Task: estimate the PET-OMat-S (machine-learned potential) result for YTiO<sub>3</sub> (space group Pm-3m).
Answer: bulk modulus 179 GPa
When YTiO3 (orthorhombic perovskite (GdFeO3 type), Pnma) is measured, the bulk modulus is 163 GPa (295 K, synchrotron powder XRD in diamond-anvil cell).

Q: What does PET-OMAD-S+D3(BJ) (machine-learned potential) give for Ga<sub>8</sub>N<sub>5</sub>P<sub>3</sub> (space group P3m1)?
A: The bulk modulus is 130 GPa.

Task: estimate the revTPSS result for In2GaAlSb4 (space group Pmm2).
Answer: calculated band gap 0.29 eV

Q: What does PBE give for InTi<sub>2</sub>S<sub>4</sub>I (space group P4/mmm)?
A: The elastic constant C33 is 62.35 GPa and the elastic constant C44 is 7.67 GPa.

Task: estimate the WC result for Mg<sub>3</sub>As<sub>2</sub> (space group Pn-3m) (in the Mg<sub>3</sub>P<sub>2</sub> lattice).
Answer: calculated band gap 0.81 eV
In the lab, unstrained Mg3As2 (cubic, Ia-3) shows a band gap of 2.6 eV.

Task: estimate the HSE06 result for quartz (SiO<sub>2</sub>) (space group P3<sub>2</sub>21).
Answer: calculated smallest direct gap 7.864 eV
In the lab, SiO2 (P42/mnm) shows an optical gap of 8.75 eV (single crystal, 290 K, optical absorption threshold).

Q: What does LDA give for elpasolite Rb<sub>2</sub>NaScF<sub>6</sub>?
A: The formation energy is -3.70 eV per atom.

Task: estimate the r2SCAN result for ScNiZn<sub>2</sub> (space group Fm-3m).
Answer: density of states within about 0.2 eV of the Fermi level 0.423 states/eV per atom and mean Fermi velocity 5.448 10⁵ m/s

Task: estimate the PBE+D3(BJ) result for Ba<sub>3</sub>ZnP<sub>2</sub>S (space group P4/mmm) (remark: without LO-TO splitting).
Answer: highest zone-center phonon frequency 406 cm⁻¹

Task: estimate the PBEsol result for wurtzite BAs (remark: without LO-TO splitting).
Answer: highest zone-center phonon frequency 701 cm⁻¹
In the lab, BAs (zinc blende, F-43m) shows a highest zone-centre phonon of 698 cm⁻¹ (single crystal, 294 K, Raman spectroscopy).

Q: What does PBEsol give for MoGaAs (space group I4mm) (biaxially strained by +1.6% in the (110) plane)?
A: The volume is 15.3 Å³ per atom.

Q: What does PBE give for LiPd (space group P-6m2) (biaxially strained by -1.5% in the (10-10) plane)?
A: The density of states within about 0.2 eV of the Fermi level is 0.310 states/eV per atom, the mean Fermi velocity is 7.515 10⁵ m/s, the energy relative to the unstrained cell is 3.034 meV/atom and the mean in-plane stress, positive in tension is -2.221 GPa.

Task: estimate the r2SCAN+D3(BJ) result for ZnO (space group R-3m).
Answer: mean electron effective mass 0.22 electron masses
Experiment gives ZnO (P63mc) an electron mass of 0.28 m_e (density-of-states).

Q: What does PBEsol give for PtPd<sub>3</sub>GeSi<sub>3</sub> (space group Pm)?
A: The formation energy is -0.62 eV per atom.

Q: What does PET-OMAD-S (machine-learned potential) give for Ba2SrTi3O9 (space group P4mm) (+2.4% biaxial strain in the (001) plane)?
A: The volume is 12.7 Å³ per atom.

Q: What does MS2 give for L12 PtNi3 (space group Pm-3m)?
A: The density of states within about 0.2 eV of the Fermi level is 1.109 states/eV per atom, the spin polarisation near the Fermi level is -69.32 % and the largest spin moment on one atom is 0.859 μB.

Task: estimate the PBEsol result for Mg2GeSiO6 (space group R3).
Answer: formation energy -2.52 eV per atom

Q: What does AM05 give for GaAl2Sb3 (space group Imm2) (+2.25% uniaxial strain along [010])?
A: The mean electron effective mass is 0.05 electron masses.

Task: estimate the PBE result for ordered Al<sub>0.75</sub>In<sub>0.25</sub>N (space group P-43m) (at 1.5 GPa) (remark: without LO-TO splitting).
Answer: highest zone-center phonon frequency 670 cm⁻¹

Q: What does PBE give for NbMo<sub>7</sub>N<sub>8</sub> (space group P3m1)?
A: The density of states within about 0.4 eV of the Fermi level is 0.444 states/eV per atom.

Task: estimate the MACE-MPA-0 (machine-learned potential) result for CaAuAs (space group P6<sub>3</sub>/mmc).
Answer: volume 22.7 Å³ per atom

Q: What does PBE0@PBE give for K2SbNbO6 (space group P4/mmm)?
A: The calculated band gap is 2.92 eV.

Q: What does WC give for ScNbO<sub>4</sub> (space group P-4m2)?
A: The hole mass (harmonic mean over directions) is 1.410 m_e.

Q: What does PET-OMAD-S (machine-learned potential) give for wurtzite GaN (space group P63mc) (at 4 GPa)?
A: The volume is 11.1 Å³ per atom.
Measurements on GaN (P63mc) at ambient pressure find a volume of 11.52 Å³/atom (diffraction).